Calculated properties

Boltzmann equation in r²SCAN run on HfSi2O6 (P4_2/mnm), temperature: 300, grain: 20 finished: directionally averaged lattice thermal conductivity κL at room temperature from the r2SCAN phonon BTE = 8.22 W/mK, minimum principal component of κph(300 K) from the BTE at the r²SCAN level = 7.98 W/mK, max-to-min anisotropy ratio of the phonon thermal conductivity at room temperature from r²SCAN BTE calculations = 1.09, mean relative phonon linewidth at room temperature (BTE, r2SCAN) = 2.41 %, fraction of the phonon thermal conductivity carried by interband tunneling at room temperature (r2SCAN BTE) = 10.04 %, r²SCAN κl,avg at room temperature and grain size d = 20 nm = 4.56 W/mK
Boltzmann equation in r²SCAN+rVV10 run on Zn4Se3S (I-42m), temperature: 300 finished: directionally averaged lattice thermal conductivity κL at room temperature from the r2SCAN phonon BTE = 17.51 W/mK, minimum principal component of κph(300 K) from the BTE at the r²SCAN level = 17.10 W/mK, max-to-min anisotropy ratio of the phonon thermal conductivity at room temperature from r²SCAN BTE calculations = 1.07, mean relative phonon linewidth at room temperature (BTE, r2SCAN) = 1.24 %, fraction of the phonon thermal conductivity carried by interband tunneling at room temperature (r2SCAN BTE) = 1.14 %
Boltzmann equation in r²SCAN+rVV10 run on Zn2TeS (I-42d), temperature: 300 finished: directionally averaged lattice thermal conductivity κL at room temperature from the r2SCAN phonon BTE = 13.89 W/mK, minimum principal component of κph(300 K) from the BTE at the r²SCAN level = 13.87 W/mK, max-to-min anisotropy ratio of the phonon thermal conductivity at room temperature from r²SCAN BTE calculations = 1.00, mean relative phonon linewidth at room temperature (BTE, r2SCAN) = 1.30 %, fraction of the phonon thermal conductivity carried by interband tunneling at room temperature (r2SCAN BTE) = 1.00 %
Boltzmann equation in r²SCAN run on Cu2InAlSe2S2 (P1) finished: directionally averaged lattice thermal conductivity κL at room temperature from the r2SCAN phonon BTE = 4.98 W/mK, minimum principal component of κph(300 K) from the BTE at the r²SCAN level = 4.76 W/mK, max-to-min anisotropy ratio of the phonon thermal conductivity at room temperature from r²SCAN BTE calculations = 1.09, mean relative phonon linewidth at room temperature (BTE, r2SCAN) = 2.81 %, fraction of the phonon thermal conductivity carried by interband tunneling at room temperature (r2SCAN BTE) = 1.72 %
Boltzmann equation in r²SCAN run on Gd3AlO (P4/mbm), temperature: 300 (remark: without scattering by electrons or spins; metallic, and in good metals electrons carry most of the heat; the lattice part leaves out scattering by electrons, so may be too high) finished: directionally averaged lattice thermal conductivity κL at room temperature from the r2SCAN phonon BTE = 4.16 W/mK, κ_lat along the lowest-conductivity axis (T = 300 K, r²SCAN) = 3.11 W/mK, max-to-min anisotropy ratio of the phonon thermal conductivity at room temperature from r²SCAN BTE calculations = 1.51
Boltzmann equation in r²SCAN run on Mg2ZnS3 (Cmc2_1), temperature: 300, grain: 20 finished: directionally averaged lattice thermal conductivity κL at room temperature from the r2SCAN phonon BTE = 14.47 W/mK, minimum principal component of κph(300 K) from the BTE at the r²SCAN level = 13.18 W/mK, max-to-min anisotropy ratio of the phonon thermal conductivity at room temperature from r²SCAN BTE calculations = 1.23, mean relative phonon linewidth at room temperature (BTE, r2SCAN) = 0.87 %, fraction of the phonon thermal conductivity carried by interband tunneling at room temperature (r2SCAN BTE) = 1.17 %, r²SCAN κl,avg at room temperature and grain size d = 20 nm = 3.72 W/mK
Boltzmann equation in r²SCAN run on ScInS3 (I4_1/amd), temperature: 300 finished: directionally averaged lattice thermal conductivity κL at room temperature from the r2SCAN phonon BTE = 3.68 W/mK, minimum principal component of κph(300 K) from the BTE at the r²SCAN level = 3.31 W/mK, max-to-min anisotropy ratio of the phonon thermal conductivity at room temperature from r²SCAN BTE calculations = 1.17, mean relative phonon linewidth at room temperature (BTE, r2SCAN) = 1.91 %, fraction of the phonon thermal conductivity carried by interband tunneling at room temperature (r2SCAN BTE) = 8.37 %
Boltzmann equation in r²SCAN run on MgZnS2 (Pna21), temperature: 300 finished: directionally averaged lattice thermal conductivity κL at room temperature from the r2SCAN phonon BTE = 12.84 W/mK, minimum principal component of κph(300 K) from the BTE at the r²SCAN level = 12.32 W/mK, max-to-min anisotropy ratio of the phonon thermal conductivity at room temperature from r²SCAN BTE calculations = 1.09, mean fractional phonon linewidth ⟨Γ/ω⟩ at room temperature from r²SCAN = 1.0 %, fraction of the phonon thermal conductivity carried by interband tunneling at room temperature (r2SCAN BTE) = 1.35 %
Boltzmann equation in r²SCAN run on AgCd2AlS4 (Pmn2_1), temperature: 300 finished: directionally averaged lattice thermal conductivity κL at room temperature from the r2SCAN phonon BTE = 1.87 W/mK, minimum principal component of κph(300 K) from the BTE at the r²SCAN level = 1.72 W/mK, max-to-min anisotropy ratio of the phonon thermal conductivity at room temperature from r²SCAN BTE calculations = 1.20, mean relative phonon linewidth at room temperature (BTE, r2SCAN) = 2.80 %, fraction of the phonon thermal conductivity carried by interband tunneling at room temperature (r2SCAN BTE) = 5.81 %
Boltzmann equation in r²SCAN run on distorted infinite-layer CaFeO2, temperature: 300 (remark: without scattering by spins) finished: directionally averaged lattice thermal conductivity κL at room temperature from the r2SCAN phonon BTE = 6.98 W/mK, minimum principal component of κph(300 K) from the BTE at the r²SCAN level = 4.88 W/mK, max-to-min anisotropy ratio of the phonon thermal conductivity at room temperature from r²SCAN BTE calculations = 1.64
Boltzmann equation in r²SCAN run on LaMoO4 (P21/c), temperature: 300 finished: directionally averaged lattice thermal conductivity κL at room temperature from the r2SCAN phonon BTE = 3.45 W/mK, κ_lat along the lowest-conductivity axis (T = 300 K, r²SCAN) = 2.70 W/mK, max-to-min anisotropy ratio of the phonon thermal conductivity at room temperature from r²SCAN BTE calculations = 1.63, mean relative phonon linewidth at room temperature (BTE, r2SCAN) = 2.25 %, fraction of the phonon thermal conductivity carried by interband tunneling at room temperature (r2SCAN BTE) = 6.47 %
Boltzmann equation in r²SCAN run on double perovskite Sr2AlTaO6 (Fm-3m), temperature: 300 finished: directionally averaged lattice thermal conductivity κL at room temperature from the r2SCAN phonon BTE = 9.25 W/mK, minimum principal component of κph(300 K) from the BTE at the r²SCAN level = 9.25 W/mK, max-to-min anisotropy ratio of the phonon thermal conductivity at room temperature from r²SCAN BTE calculations = 1.00, mean fractional phonon linewidth ⟨Γ/ω⟩ at room temperature from r²SCAN = 1.9 %, fraction of the phonon thermal conductivity carried by interband tunneling at room temperature (r2SCAN BTE) = 7.44 %
Boltzmann equation in r²SCAN+rVV10 run on Hg2BeTe3 (Cc), temperature: 300 finished: directionally averaged lattice thermal conductivity κL at room temperature from the r2SCAN phonon BTE = 0.67 W/mK, minimum principal component of κph(300 K) from the BTE at the r²SCAN level = 0.61 W/mK, max-to-min anisotropy ratio of the phonon thermal conductivity at room temperature from r²SCAN BTE calculations = 1.24, mode-averaged phonon linewidth normalized by frequency at room temperature in r2SCAN with van der Waals corrections = 5.0 %
Boltzmann equation in r²SCAN+rVV10 run on Zn4TeSe3 (I-42m), temperature: 300 finished: directionally averaged lattice thermal conductivity κL at room temperature from the r2SCAN phonon BTE = 13.14 W/mK, minimum principal component of κph(300 K) from the BTE at the r²SCAN level = 12.96 W/mK, max-to-min anisotropy ratio of the phonon thermal conductivity at room temperature from r²SCAN BTE calculations = 1.02, mode-averaged phonon linewidth normalized by frequency at room temperature in r2SCAN with van der Waals corrections = 1.0 %
Boltzmann equation in r²SCAN run on Sc2InO (P6_3/mmc), temperature: 300, grain: 20 (remark: without scattering by electrons; metallic, and in good metals electrons carry most of the heat; the lattice part leaves out scattering by electrons, so may be too high) finished: directionally averaged lattice thermal conductivity κL at room temperature from the r2SCAN phonon BTE = 9.94 W/mK, minimum principal component of κph(300 K) from the BTE at the r²SCAN level = 7.29 W/mK, max-to-min anisotropy ratio of the phonon thermal conductivity at room temperature from r²SCAN BTE calculations = 1.55, r²SCAN κl,avg at room temperature and grain size d = 20 nm = 4.23 W/mK
Boltzmann equation in r²SCAN+D4 run on Ge2Te3 (C2), temperature: 300 finished: directionally averaged lattice thermal conductivity κL at room temperature from the r2SCAN phonon BTE = 0.48 W/mK, minimum principal component of κph(300 K) from the BTE at the r²SCAN level = 0.34 W/mK, maximum-to-minimum directional phonon thermal conductivity ratio at room temperature from vdW-corrected r²SCAN = 1.69, mode-averaged phonon linewidth normalized by frequency at room temperature in r2SCAN with van der Waals corrections = 2.7 %, fraction of the phonon thermal conductivity carried by interband tunneling at room temperature (r2SCAN BTE) = 13.00 %
Boltzmann equation in r²SCAN run on Gd4AsSe3 (R-3m), temperature: 300 (remark: without scattering by electrons or spins; metallic, and in good metals electrons carry most of the heat; the lattice part leaves out scattering by electrons, so may be too high) finished: directionally averaged lattice thermal conductivity κL at room temperature from the r2SCAN phonon BTE = 15.10 W/mK, κ_lat along the lowest-conductivity axis (T = 300 K, r²SCAN) = 14.96 W/mK, max-to-min anisotropy ratio of the phonon thermal conductivity at room temperature from r²SCAN BTE calculations = 1.01
Boltzmann equation in r²SCAN run on CdHfO3 (R-3), temperature: 300 finished: directionally averaged lattice thermal conductivity κL at room temperature from the r2SCAN phonon BTE = 6.98 W/mK, κ_lat along the lowest-conductivity axis (T = 300 K, r²SCAN) = 5.81 W/mK, max-to-min anisotropy ratio of the phonon thermal conductivity at room temperature from r²SCAN BTE calculations = 1.30, mean relative phonon linewidth at room temperature (BTE, r2SCAN) = 2.31 %, fraction of the phonon thermal conductivity carried by interband tunneling at room temperature (r2SCAN BTE) = 3.95 %
Boltzmann equation in r²SCAN+rVV10 run on CuIn5S8 thiospinel, temperature: 300 finished: directionally averaged lattice thermal conductivity κL at room temperature from the r2SCAN phonon BTE = 4.26 W/mK, minimum principal component of κph(300 K) from the BTE at the r²SCAN level = 4.26 W/mK, max-to-min anisotropy ratio of the phonon thermal conductivity at room temperature from r²SCAN BTE calculations = 1.00, mode-averaged phonon linewidth normalized by frequency at room temperature in r2SCAN with van der Waals corrections = 2.4 %
Boltzmann equation in r²SCAN run on MgFe2PdO6 (R3), temperature: 300 (remark: without scattering by spins) finished: directionally averaged lattice thermal conductivity κL at room temperature from the r2SCAN phonon BTE = 10.83 W/mK, minimum principal component of κph(300 K) from the BTE at the r²SCAN level = 10.44 W/mK, max-to-min anisotropy ratio of the phonon thermal conductivity at room temperature from r²SCAN BTE calculations = 1.06
Boltzmann equation in r²SCAN run on BaSr4O5 (R-3m), temperature: 300 finished: directionally averaged lattice thermal conductivity κL at room temperature from the r2SCAN phonon BTE = 4.66 W/mK, κ_lat along the lowest-conductivity axis (T = 300 K, r²SCAN) = 4.17 W/mK, maximum-to-minimum directional phonon thermal conductivity ratio at room temperature from the r²SCAN functional = 1.18, mean fractional phonon linewidth ⟨Γ/ω⟩ at room temperature from r²SCAN = 3.4 %, fraction of the phonon thermal conductivity carried by interband tunneling at room temperature (r2SCAN BTE) = 7.22 %
Boltzmann equation in r²SCAN run on Al5As3S3 (Cm), temperature: 300, grain: 20 finished: directionally averaged lattice thermal conductivity κL at room temperature from the r2SCAN phonon BTE = 20.62 W/mK, minimum principal component of κph(300 K) from the BTE at the r²SCAN level = 18.19 W/mK, max-to-min anisotropy ratio of the phonon thermal conductivity at room temperature from r²SCAN BTE calculations = 1.24, mean relative phonon linewidth at room temperature (BTE, r2SCAN) = 0.48 %, fraction of the phonon thermal conductivity carried by interband tunneling at room temperature (r2SCAN BTE) = 0.40 %, r²SCAN κl,avg at room temperature and grain size d = 20 nm = 3.39 W/mK
Boltzmann equation in r²SCAN run on SrCu2GeSe4 (Ama2) finished: directionally averaged lattice thermal conductivity κL at room temperature from the r2SCAN phonon BTE = 1.31 W/mK, minimum principal component of κph(300 K) from the BTE at the r²SCAN level = 1.00 W/mK, max-to-min anisotropy ratio of the phonon thermal conductivity at room temperature from r²SCAN BTE calculations = 1.48, mean relative phonon linewidth at room temperature (BTE, r2SCAN) = 4.41 %, fraction of the phonon thermal conductivity carried by interband tunneling at room temperature (r2SCAN BTE) = 15.03 %
Boltzmann equation in r²SCAN run on Cd4TeSeS2 (I-4), temperature: 300 finished: directionally averaged lattice thermal conductivity κL at room temperature from the r2SCAN phonon BTE = 4.95 W/mK, minimum principal component of κph(300 K) from the BTE at the r²SCAN level = 4.80 W/mK, max-to-min anisotropy ratio of the phonon thermal conductivity at room temperature from r²SCAN BTE calculations = 1.05, mean fractional phonon linewidth ⟨Γ/ω⟩ at room temperature from r²SCAN = 1.9 %, fraction of the phonon thermal conductivity carried by interband tunneling at room temperature (r2SCAN BTE) = 1.72 %
Boltzmann equation in r²SCAN run on SrZn2O3 (Pmn2_1), temperature: 300 finished: directionally averaged lattice thermal conductivity κL at room temperature from the r2SCAN phonon BTE = 6.35 W/mK, κ_lat along the lowest-conductivity axis (T = 300 K, r²SCAN) = 5.49 W/mK, maximum-to-minimum directional phonon thermal conductivity ratio at room temperature from the r²SCAN functional = 1.45, mean fractional phonon linewidth ⟨Γ/ω⟩ at room temperature from r²SCAN = 2.8 %, fraction of the phonon thermal conductivity carried by interband tunneling at room temperature (r2SCAN BTE) = 4.27 %
Boltzmann equation in r²SCAN run on MgZn2Se3 (Cmc21), temperature: 300 finished: directionally averaged lattice thermal conductivity κL at room temperature from the r2SCAN phonon BTE = 11.70 W/mK, minimum principal component of κph(300 K) from the BTE at the r²SCAN level = 10.46 W/mK, max-to-min anisotropy ratio of the phonon thermal conductivity at room temperature from r²SCAN BTE calculations = 1.22, mean relative phonon linewidth at room temperature (BTE, r2SCAN) = 0.90 %, fraction of the phonon thermal conductivity carried by interband tunneling at room temperature (r2SCAN BTE) = 1.03 %; vs experiment: MgZn2Se3 (alloy, P63mc): thermal conductivity 2.287 W/(m K) (295 K, photopyroelectric calorimetry)
Boltzmann equation in r²SCAN+rVV10 run on IrPSe4 (P2/m), temperature: 300 finished: directionally averaged lattice thermal conductivity κL at room temperature from the r2SCAN phonon BTE = 15.66 W/mK, smallest principal value of the lattice thermal conductivity tensor at room temperature from r²SCAN with van der Waals interactions = 2.015 W/mK, max-to-min anisotropy ratio of the phonon thermal conductivity at room temperature from r²SCAN BTE calculations = 11.43, mode-averaged phonon linewidth normalized by frequency at room temperature in r2SCAN with van der Waals corrections = 1.2 %, fraction of the phonon thermal conductivity carried by interband tunneling at room temperature (r2SCAN BTE) = 0.73 %
Boltzmann equation in r²SCAN run on La2SiP (C2/m), temperature: 300 (remark: without scattering by electrons; metallic, and in good metals electrons carry most of the heat; the lattice part leaves out scattering by electrons, so may be too high) finished: directionally averaged lattice thermal conductivity κL at room temperature from the r2SCAN phonon BTE = 6.16 W/mK, minimum principal component of κph(300 K) from the BTE at the r²SCAN level = 4.62 W/mK, max-to-min anisotropy ratio of the phonon thermal conductivity at room temperature from r²SCAN BTE calculations = 1.73
Boltzmann equation in r²SCAN+rVV10 run on TlCuTiS3 (Cmc2_1), temperature: 300 finished: directionally averaged lattice thermal conductivity κL at room temperature from the r2SCAN phonon BTE = 1.36 W/mK, smallest principal value of the lattice thermal conductivity tensor at room temperature from r²SCAN with van der Waals interactions = 0.47 W/mK, maximum-to-minimum directional phonon thermal conductivity ratio at room temperature from vdW-corrected r²SCAN = 5.73, mode-averaged phonon linewidth normalized by frequency at room temperature in r2SCAN with van der Waals corrections = 4.8 %, fraction of the phonon thermal conductivity carried by interband tunneling at room temperature (r2SCAN BTE) = 12.00 %
Boltzmann equation in r²SCAN+rVV10 run on Hg2CdZnS4 (I-4), temperature: 300 finished: directionally averaged lattice thermal conductivity κL at room temperature from the r2SCAN phonon BTE = 0.65 W/mK, minimum principal component of κph(300 K) from the BTE at the r²SCAN level = 0.64 W/mK, max-to-min anisotropy ratio of the phonon thermal conductivity at room temperature from r²SCAN BTE calculations = 1.05, mean relative phonon linewidth at room temperature (BTE, r2SCAN) = 4.23 %, fraction of the phonon thermal conductivity carried by interband tunneling at room temperature (r2SCAN BTE) = 18.69 %
Boltzmann equation in r²SCAN+rVV10 run on InGeSe3 (R-3), temperature: 300, grain: 20 finished: directionally averaged lattice thermal conductivity κL at room temperature from the r2SCAN phonon BTE = 3.52 W/mK, minimum principal component of κph(300 K) from the BTE at the r²SCAN level = 1.20 W/mK, max-to-min anisotropy ratio of the phonon thermal conductivity at room temperature from r²SCAN BTE calculations = 3.91, mean relative phonon linewidth at room temperature (BTE, r2SCAN) = 1.84 %, fraction of the phonon thermal conductivity carried by interband tunneling at room temperature (r2SCAN BTE) = 3.29 %, average lattice thermal conductivity at room temperature for a grain size of 20 nm (r2SCAN+rVV10) = 1.26 W/mK
Boltzmann equation in r²SCAN run on Ca4TeSe3 (R3m), temperature: 300 finished: directionally averaged lattice thermal conductivity κL at room temperature from the r2SCAN phonon BTE = 3.05 W/mK, minimum principal component of κph(300 K) from the BTE at the r²SCAN level = 1.76 W/mK, max-to-min anisotropy ratio of the phonon thermal conductivity at room temperature from r²SCAN BTE calculations = 2.10, mean relative phonon linewidth at room temperature (BTE, r2SCAN) = 1.68 %, fraction of the phonon thermal conductivity carried by interband tunneling at room temperature (r2SCAN BTE) = 2.74 %